First-principles data

Q: What does DFT (PBEsol) give for Ag2GeO3 in Pmmn?
A: The B0 is 103 GPa.

Task: estimate the PBE+D3(BJ) result for trigonal WSSe in #164.
Answer: B0 61 GPa

Task: estimate the DFT (PBE) result for In2GaSb3 in I-4m2.
Answer: B0 39 GPa

Q: What does EAM (force field) give for orthorhombic Fe2PtPd in #47?
A: The B0 is 187 GPa.

Q: What does DFT (PBE) give for CsRb3I2Br2 in I4/mmm?
A: The B0 is 10 GPa.

As measured, InN (Fm-3m) has a bulk modulus of 170 GPa.
Task: estimate the DFT (PBE) result for B1 InN.
Answer: B0 160 GPa

Q: What does GFN1-xTB (tight binding) give for rhombohedral Ga5P3As2 in #160?
A: The B0 is 64 GPa.

Q: What does rev-vdW-DF2 give for hexagonal TaHfSe4 in #187?
A: The B0 is 43 GPa.

Q: What does PET-MAD-S 1.6 (machine-learned potential) give for orthorhombic Pb4C3Ge in #38?
A: The B0 is 63 GPa.

Task: estimate the DFT (PBE) result for Cr2CN in P4/mmm.
Answer: B0 251 GPa

Q: What does r2SCAN meta-GGA give for AuCu3-type YSn3 in Pm-3m (on the lattice of YIn3)?
A: The B0 is 79 GPa.

As measured, MoP (WC-type hexagonal, P-6m2) has a bulk modulus of 213 GPa (powder, 300 K, high-pressure synchrotron XRD).
Q: What does PET-OMat-S (machine-learned potential) give for tetragonal MoP in #109 (at the lattice parameters of TaP)?
A: The B0 is 136 GPa.

In the lab, Cu (Fm-3m) shows a bulk modulus of 131 GPa (approximate).
Task: estimate the optB88-vdW result for fcc Cu.
Answer: B0 140 GPa

Q: What does r2SCAN meta-GGA give for rhombohedral Hg2SeTe in #160?
A: The B0 is 44 GPa.

Q: What does DFT-LDA give for tetragonal BaSnO2 in #99?
A: The B0 is 73 GPa.

Task: estimate the r2SCAN meta-GGA result for SnSi3 in Cmcm.
Answer: B0 78 GPa

Q: What does rev-vdW-DF2 give for hexagonal BSb in #187?
A: The B0 is 48 GPa.

Q: What does PET-MAD-S 1.6 (machine-learned potential) give for tetragonal Al2AsSb in #115 (at the lattice parameters of Ga2AsSb)?
A: The B0 is 61 GPa.

Task: estimate the DFT (PBE) result for tetragonal NbBi in #109.
Answer: B0 109 GPa

Q: What does SevenNet-0 (machine-learned potential) give for orthorhombic Ba2OBr2 in #65?
A: The B0 is 31 GPa.

Q: What does MACE-MPA-0+D3(BJ) (machine-learned potential) give for monoclinic Lu2TaNbO8 in #3?
A: The B0 is 153 GPa.

Q: What does MACE-MPA-0 (machine-learned potential) give for tetragonal LaB5P in #99?
A: The B0 is 174 GPa.

Q: What does SevenNet-l3i5 (machine-learned potential) give for cubic AuInAl in #216?
A: The B0 is 83 GPa.

In experiments on Ag (Fm-3m), the bulk modulus is 102 GPa (cubic, 298 K, adiabatic).
Q: What does GFN1-xTB (tight binding) give for cubic Ag in #225?
A: The B0 is 112 GPa.

Q: What does SevenNet-l3i5 (machine-learned potential) give for tetragonal PdCo2Si3 in #99 (remark: doubtful: it relaxed to a cell whose proportions differ from the given one's by over 8%)?
A: The B0 is 183 GPa.

Task: estimate the PET-OMat-S (machine-learned potential) result for trigonal Mo3W5N8 in #164 (remark: doubtful: the cells may differ in a second way, such as a distortion that only some of them made, so their differences needn't come from the stated change).
Answer: B0 355 GPa

Task: estimate the PET-OMat-S (machine-learned potential) result for monoclinic ScInN2 in #8.
Answer: B0 177 GPa

Q: What does r2SCAN meta-GGA give for zinc-blende GeC?
A: The B0 is 190 GPa.

Measurements on Ti (P63/mmc) find a bulk modulus of 110 GPa (polycrystal, 99.0% Ti, annealed bar).
Task: estimate the DFT (PBEsol) result for α-Ti.
Answer: B0 120 GPa

As measured, unstrained YSb (NaCl type, Fm-3m) has a bulk modulus of 66 GPa.
Q: What does DFT (PBE) give for rock-salt YSb in Fm-3m (on the lattice of YBi)?
A: The B0 is 47 GPa.

Experiment gives NbN (Fm-3m) a bulk modulus of 348 GPa.
Q: What does DFT (PBEsol) give for cubic NbN in #225?
A: The B0 is 338 GPa.

Q: What does DFT (PBEsol) give for B2 InRh?
A: The B0 is 175 GPa.